Formula	Space group	System	observed	Method	Remark	Result
NaIr<sub>2</sub>O<sub>6</sub>	P-31m, no. 162	-	-	DFT (r2SCAN)	-	formation energy from the elements -0.95 eV/atom
Rb<sub>6</sub>HgSe<sub>4</sub>	P6<sub>3</sub>mc, no. 186	-	-	r2SCAN+rVV10	-	formation energy from the elements -1.18 eV/atom
TlAsTe<sub>2</sub>	P2/c, no. 13	-	-	hybrid DFT (HSE06)	-	calculated direct gap E<sub>g</sub>^dir 1.02 eV
TlSr<sub>3</sub>Er<sub>3</sub>Te<sub>8</sub>	R-3m, no. 166	temperature: 300	-	Boltzmann equation in PET-OMat, on a structure that the potential relaxed and DFT didn't	-	κ<sub>C</sub>/(κ<sub>P</sub> + κ<sub>C</sub>) at 300 K (phonon BTE, ML potential) 14 %; τ<sub>4ph</sub>⁻¹/τ<sub>tot</sub>⁻¹ for heat-carrying phonons at T = 300 K (machine-learned potential, Boltzmann equation) 14 %; κ-weighted median phonon MFP (MLIP, BTE, 300 K) 9.1 nm
BaRh	Cmcm, no. 63	-	-	DFT (r2SCAN)	-	formation energy from the elements -0.22 eV/atom
K<sub>3</sub>Cu<sub>3</sub>S<sub>4</sub>	P-6m2, no. 187	-	-	DFT (r2SCAN)	-	ρ<sub>calc</sub> 2.95 g/cm3; formation energy ΔE<sub>cp</sub> relative to the most competing phases 103 meV atom⁻¹; cohesive energy (E<sub>coh</sub>) 3.35 eV/atom; D(E<sub>F</sub>) 0.42 per eV per atom
LiCoSi<sub>4</sub>	I4/mcm, no. 140	-	-	DFT-PBEsol	-	bulk resistivity at room temperature 15.0 μΩ cm
K<sub>2</sub>AgAsBr<sub>6</sub>	Fm-3m, no. 225	-	-	hybrid DFT (HSE06)	-	calculated direct gap E<sub>g</sub>^dir 2.63 eV
Sb2Se2ICl	Pmn21	-	-	r2SCAN+rVV10	-	magnetic moment per atom 0.00 μ_B/atom
L21 Rh<sub>2</sub>CuSn	-	-	-	DFT (r2SCAN)	-	r2SCAN resistivity of a square wire of width 8 nm at 300 K 26.4 μΩ cm
K<sub>2</sub>CaTiO<sub>4</sub>	I-4, no. 82	-	-	DFT (r2SCAN)	-	calculated band gap 4.37 eV
CsInSnTe<sub>4</sub>	Ama2, no. 40	temperature: 300	-	Boltzmann equation in PET-MAD, on a structure that the potential relaxed and DFT didn't	-	average κ<sub>L</sub> at 300 K (MLIP, BTE) 0.64 W/(m·K); κ<sub>ph</sub> at 300 K along the most thermally conductive direction, from the BTE using a machine learning potential (MLP) 1.26 W/(m·K); lowest principal lattice thermal conductivity (LTC) at 300 K from a phonon BTE calculation with a machine learning potential (MLP) 0.28 W/(m·K); highest-to-lowest directional ratio of lattice thermal conductivity κ<sub>l</sub> at 300 K obtained by solving the BTE with a machine learning potential (MLP) 4.45; mean lattice contribution to the thermal conductivity at 300 K with all elements monoisotopic (Boltzmann equation, machine-learnt potential) 0.64 W/(m·K); phonon ⟨Γ/ω⟩ at 300 K (MLIP, BTE) 3.2 %
Th3AlH	Pm-3m	-	-	DFT (r2SCAN)	-	volume 24.0 Å³/atom
SrS<sub>3</sub>O<sub>10</sub>	P1, no. 1	-	-	r2SCAN+rVV10	-	formation energy from the elements -1.74 eV/atom
Lu3B2N4	Immm	-	-	DFT (r2SCAN)	-	solar-weighted absorptance of a planar surface 68 %; quasi-static Q<sub>LSPR</sub> (−ε<sub>1</sub>/ε<sub>2</sub>) at 633 nm 0.00; 633 nm reflectivity 15 %; daylight transmittance at a film thickness of 10 nm 79 %
CaSnP<sub>2</sub>Se<sub>6</sub>	P2<sub>1</sub>, no. 4	-	-	DFT (r2SCAN)	without LO-TO splitting	highest phonon wavenumber at q = 0 (without LO–TO splitting) 473 1/cm
Ti<sub>2</sub>SnO<sub>5</sub>	Pmmn, no. 59	-	-	DFT (r2SCAN)	-	CBM effective mass 1.42 mₑ
ThCoP	I4<sub>1</sub>md, no. 109	-	-	DFT (r2SCAN)	-	magnetic moment per atom 0.00 μ_B/atom
La2In2I	P63/mmc	-	-	r2SCAN+rVV10	-	ρ<sub>calc</sub> 6.57 g/cm3; cohesive energy (E<sub>coh</sub>) 3.99 eV/atom; D(E<sub>F</sub>) 0.51 per eV per atom
high-temperature clinoenstatite (magnesium metasilicate)	-	-	MgSiO3 (Pbca): volume = 10.39 Å³/atom (diffraction)	DFT (r2SCAN)	-	volume 10.8 Å³/atom
YZrTaO6	Cc	-	-	DFT (r2SCAN)	-	minimum eigenvalue of the hole effective-mass tensor 0.68 mₑ; valence-band DOS effective mass 4.13 mₑ; splitting between the top two valence bands at the VBM 0.40 eV; smallest separation ΔE<sub>min</sub> to the next band for near-edge hole states 0.27 eV; energy separation between the VBM and the opposite-spin valence band edge 0.00 eV
SrMg4Ga3	P4/mmm	wavelength: 800, thickness: 10	-	PBEsol, for the best-conducting or the mean polarisation	above a zero of ε1 at 1.40 eV that is too damped to count	lowest plasmon energy (best-conducting or mean polarization) 11.53 eV
Pb<sub>3</sub>Hf<sub>2</sub>O<sub>7</sub>	Fmm2, no. 42	-	-	hybrid DFT (HSE06)	-	calculated direct gap E<sub>g</sub>^dir 3.57 eV; ρ<sub>calc</sub> 9.73 g/cm3; formation energy ΔE<sub>cp</sub> relative to the most competing phases 89 meV atom⁻¹
Zr<sub>3</sub>Ni	Cmcm, no. 63	-	-	phonons alone in PBEsol, at 300 K	-	electron MFP at 300 K 2.2 nm
Ba6ZnSn3Nb2O18	I4/mmm	-	-	DFT (r2SCAN)	-	volume 14.0 Å³/atom
CsNbMoO6	Cc	-	-	DD-r2SCANH with spin-orbit coupling	-	DD-r²SCANH direct–fundamental gap difference E<sub>g</sub>,dir − E<sub>g</sub> 0.11 eV
zircon-type lutetium phosphate	I4<sub>1</sub>/amd, no. 141	temperature: 300	-	Boltzmann equation in PET-MAD, on a structure that the potential relaxed and DFT didn't	-	κ<sub>C</sub>/(κ<sub>P</sub> + κ<sub>C</sub>) at 300 K (phonon BTE, ML potential) 2 %; τ<sub>4ph</sub>⁻¹/τ<sub>tot</sub>⁻¹ for heat-carrying phonons at T = 300 K (machine-learned potential, Boltzmann equation) 6 %; κ-weighted median phonon MFP (MLIP, BTE, 300 K) 72.5 nm
1T-iridium ditelluride	-	-	density = 10.3 g/cm³ (X-ray density)	DFT-PBEsol	-	ρ<sub>calc</sub> 10.39 g/cm3; D(E<sub>F</sub>) 0.58 per eV per atom
RbCuBr2	I4/mcm	-	-	DFT (r2SCAN)	-	optical dielectric constant calculated with r2SCAN 3.16
LiYRuH<sub>6</sub>	F-43m, no. 216	-	-	DFT (r2SCAN)	without LO-TO splitting	highest phonon wavenumber at q = 0 (without LO–TO splitting) 1924 1/cm
Rb<sub>2</sub>UHfO<sub>6</sub>	P4/mmm, no. 123	-	-	DFT (r2SCAN)	without LO-TO splitting	highest phonon wavenumber at q = 0 (without LO–TO splitting) 771 1/cm
Zr<sub>3</sub>Ni<sub>3</sub>Sb<sub>4</sub>	I-43d, no. 220	-	-	r2SCAN+rVV10	-	ρ<sub>calc</sub> 8.36 g/cm3; formation energy ΔE<sub>cp</sub> relative to the most competing phases -5 meV atom⁻¹; cohesive energy (E<sub>coh</sub>) 5.12 eV/atom